DFT results

Task: estimate the WC result for Mo2ZrTiN4 (P4mm).
Answer: density of states within about 0.2 eV of the Fermi level 0.628 states/eV per atom

Q: What does r²SCAN give for Pt2Al3 (P-3m1) (at 10 GPa)?
A: The density of states within about 0.2 eV of the Fermi level is 0.161 states/eV per atom, the Drude plasma energy (mean over directions) is 5.685 eV, the Drude plasma energy (in the basal plane) is 6.222 eV, the Drude plasma energy (along c) is 4.421 eV, the resistivity times mean free path, ρλ (mean over directions) is 16.66 10⁻¹⁶ Ω m² and the resistivity times mean free path, ρλ (in the basal plane) is 13.89 10⁻¹⁶ Ω m².

Q: What does RPBE give for C1 N1 Nb4 Si2 (P-3m1) (at the lattice parameters of Nb4Al2CN)?
A: The density of states within about 0.2 eV of the Fermi level is 0.605 states/eV per atom.

Q: What does LDA give for C3 Ta2 Zr1 (I4/mmm)?
A: The density of states within about 0.2 eV of the Fermi level is 0.297 states/eV per atom.

Q: What does AM05 give for CsCl-type MgY (under uniaxial strain of +2.4% in the [110] direction, other dimensions fixed)?
A: The density of states within about 0.2 eV of the Fermi level is 1.252 states/eV per atom, the mean Fermi velocity is 2.948 10⁵ m/s, the Drude plasma energy (mean over directions) is 3.851 eV, the resistivity times mean free path, ρλ (mean over directions) is 11.40 10⁻¹⁶ Ω m², the energy relative to the unstrained cell is 3.997 meV/atom and the uniaxial stress, positive in tension is 2.041 GPa.

Q: What does PBEsol give for phi-AgIn2 (I4/mcm) (4 GPa)?
A: The density of states within about 0.2 eV of the Fermi level is 0.374 states/eV per atom, the Drude plasma energy (mean over directions) is 8.406 eV, the Drude plasma energy (in the basal plane) is 8.488 eV, the Drude plasma energy (along c) is 8.241 eV, the resistivity times mean free path, ρλ (mean over directions) is 9.107 10⁻¹⁶ Ω m² and the resistivity times mean free path, ρλ (in the basal plane) is 9.033 10⁻¹⁶ Ω m².

Task: estimate the rev-vdW-DF2 result for Heusler LiAg2Sn.
Answer: density of states within about 0.2 eV of the Fermi level 0.241 states/eV per atom and mean Fermi velocity 11.54 10⁵ m/s

Task: estimate the r²SCAN result for LiGaAl (P63/mmc).
Answer: density of states within about 0.2 eV of the Fermi level 0.220 states/eV per atom

Task: estimate the r²SCAN result for Ge1 Si1 W1 (I4mm).
Answer: density of states within about 0.2 eV of the Fermi level 0.102 states/eV per atom, shear modulus (Hill average) 175.1 GPa, Young's modulus (Hill average) 411.0 GPa, elastic constant C11 394.5 GPa, elastic constant C12 123.0 GPa and elastic constant C13 97.05 GPa

Task: estimate the PBEsol result for AlB2-type TiB2 (P6/mmm).
Answer: density of states within about 0.2 eV of the Fermi level 0.126 states/eV per atom, shear modulus (Hill average) 270.7 GPa, Young's modulus (Hill average) 606.1 GPa, elastic constant C11 677.7 GPa, elastic constant C12 70.54 GPa and elastic constant C13 109.8 GPa
Experiment gives it a shear modulus of 262.6 GPa (single crystal, 300 K, rectangular parallelepiped resonance), a Young's modulus of 540 GPa (ceramic, hot pressed), a C11 of 690 GPa (single crystal), a C12 of 48.98 GPa (single crystal, 300 K) and a C13 of 95.25 GPa (single crystal, 300 K).

Q: What does r²SCAN give for Cu2 Lu1 Si2 (I4/mmm)?
A: The density of states within about 0.2 eV of the Fermi level is 0.188 states/eV per atom.

Q: What does PBEsol give for C3 Hf1 Ta2 (I4/mmm)?
A: The density of states within about 0.2 eV of the Fermi level is 0.286 states/eV per atom, the shear modulus (Hill average) is 223.7 GPa, the Young's modulus (Hill average) is 542.6 GPa, the elastic constant C11 is 590.3 GPa, the elastic constant C12 is 232.6 GPa and the elastic constant C13 is 118.8 GPa.